First-principles data

NaRaIrH6 (F-43m), neutral Ra vacancy, 36-atom cell, from the pure elements by HSE06 (remark: doubtful: it includes the strain energy of another functional's geometry) → defect formation energy 8.83 eV
germanium disulfide (P4_2/nmc), In atom occupying a Ge lattice site (InGe), site fraction 1/18 by LDA (remark: doubtful: the moment doesn't fit the electron count, so bands are partly filled on this k-mesh) → total spin magnetic moment of the cell 0.743 μB, maximum site-projected spin moment 0.054 μB
Nb2CoIr5 (I4/mmm) by BEEF-vdW → average DOS within approximately ±0.4 eV of the Fermi level 0.584 states/eV per atom, mixing energy relative to NbIr3 and NbCo3 in the Pm-3m structure 9.483 meV atom⁻¹
ordered Sc0.5Al0.5N (P4/nmm), (100) surface, 12.3-Å-thick slab by PBEsol → computed lowest direct band-gap energy E_dir 0.721 eV
BaLaAu4 (I-4m2) by MS1 (remark: doubtful: it includes the strain energy of another functional's geometry) → E_f -0.77 eV/atom
Y3RuAl3Sn2 (P-62m) by HSE06 (remark: doubtful: it includes the strain energy of another functional's geometry) → E_f -0.81 eV/atom
MgRuCoGe (F-43m), (110) surface, 18.8-Å-thick slab by r2SCAN → average DOS within approximately ±0.2 eV of the Fermi level 0.585 states/eV per atom
Ga4BP5 (R3m), neutral Ga on the P site (GaP) (site 3 of 5), supercell of 40 atoms by HSE06 → computed E_gap (HOMO-LUMO) 0.000 eV
MgCu2SnTe4 (P-42m) by HISS (remark: doubtful: the average over energy may be far from the value at the Fermi level itself, and can even change the other way) → average DOS within approximately ±0.4 eV of the Fermi level 0.061 states/eV per atom
La3SnSb2 (Immm) by PBEsol (remark: without LO-TO splitting) → highest Γ-point phonon frequency 141 cm^-1
Hf2SiAsTe2 (P-4m2), 2D sheet, thickness 1 layer by LDA → vacuum work function 4.62 eV
La4InGa2 (R-3m) by PET-OMat-S (machine-learned potential) → stiffness matrix element C44 14.62 GPa, Poisson's ratio (Voigt–Reuss–Hill average) 0.384, vL (polycrystal) 2.930 km s⁻¹, transverse elastic wave velocity in the polycrystal 1.274 km s⁻¹, Debye temperature ΘD from the average sound velocity 137.2 K
Zr3TaC2N2 (R-3m) by LDA → average DOS within approximately ±0.4 eV of the Fermi level 0.302 states/eV per atom
In3GaSeS3 (Pm) by HSE06 → computed maximum gap around the Fermi energy 2.511 eV, computed E_gap (HOMO-LUMO) 2.511 eV
GaAlS3 (Cmc2_1), 2D sheet, 2 ML by TASK → computed lowest direct band-gap energy E_dir 4.015 eV
Si5CGe4 (Cm) by PET-MAD-S 1.6 (machine-learned potential) → incompressibility 92 GPa
Fe5Co4 (I4/mmm) by r2SCAN → average DOS within approximately ±0.2 eV of the Fermi level 0.441 states/eV per atom, spin polarization P close to the Fermi level -42.66 %, Hill shear modulus 108.3 GPa, isotropic Young's modulus in the Voigt–Reuss–Hill (VRH) scheme 274.2 GPa, stiffness matrix element C11 289.1 GPa, stiffness matrix element C12 152.4 GPa
Na2Fe2OSe2 (I4/mmm), (100) surface, 8.0-Å-thick slab by PBEsol → magnetic moment 1.12 μ_B/atom
Cd7ZnSe5Te3 (Pm), neutral Te self-interstitial (Te_i), 32-atom cell, μi = μi(pure element) by HSE06 → defect formation energy 2.02 eV
Mo9Pt2Ag (P2/m) by HSE06 → average DOS within approximately ±0.4 eV of the Fermi level 0.597 states/eV per atom
LaNiCu2 (P63/mmc) by PBEsol → E_f -0.13 eV/atom
YHfPt4Ga2 (P-6m2) by HSE06 → average DOS within approximately ±0.2 eV of the Fermi level 0.401 states/eV per atom
Ba2TiSe4 (I4/mmm), (100) surface, 9.8 Å film by r2SCAN+SOC → EA 4.01 eV
SbFeO2F2 (C2/c) by r2SCAN → unit-cell parameter a 11.89 angstrom, cell length b 4.984 angstrom, unit cell dimension c 5.509 angstrom; vs expt.: a = 11.913, b = 4.96, c = 5.5 Å (single crystal, 293 K, single-crystal X-ray diffraction, on the paper's own axes)
AgSnInSe3 (Cmcm), (010) surface, 13.4-Å-thick slab by HSE06 → computed band gap Eg 1.76 eV
Ta3Cu2 (I4/mmm), neutral Ta monovacancy (VTa) (9-fold site), 25-atom cell, Cu-rich growth conditions by HSE06 (remark: doubtful: it includes the strain energy of another functional's geometry) → defect formation energy 2.90 eV
strontium dialuminate (C2/c), Nb atom occupying a Sr lattice site (NbSr), site fraction 1/4 by r2SCAN → computed maximum gap around the Fermi energy 3.110 eV, computed E_gap (HOMO-LUMO) 1.354 eV; vs expt.: SrAl4O7 (C2/c): optical gap 5.11 eV (powder, doped with 15% Dy3+, combustion synthesis, UV absorption)
melilite-type Sr2CoGe2O7, neutral O monovacancy (VO) (next to 2 Ge), 48-atom cell, μi = μi(pure element) by r2SCAN+rVV10 (remark: doubtful: it includes the strain energy of another functional's geometry) → defect formation energy 3.89 eV
TiMo3Se8 (Pmm2), neutral Ti-on-Mo antisite (site 3 of 3), 48-atom cell, from the pure elements by LDA (remark: doubtful: it includes the strain energy of another functional's geometry) → defect formation energy -0.67 eV
TiV2 (P6_3/mmc), (10-10) surface, 8.7-Å-thick slab by PBEsol → surface formation energy 2.24 J m-2
Fe13Co3 (P4/mmm), neutral Fe-on-Co antisite (site 1 of 3), 32-atom cell, Co-rich by MACE-MPA-0 (machine-learned potential) → defect formation energy 0.03 eV
MgLa2Y (I-4m2), (100) surface, 4.9-Å-thick slab by r2SCAN → mean nearest-neighbor separation 3.335 angstrom, film thickness measured between the outermost atomic centers 3.118 angstrom, separation of the closest pair of atoms 3.323 angstrom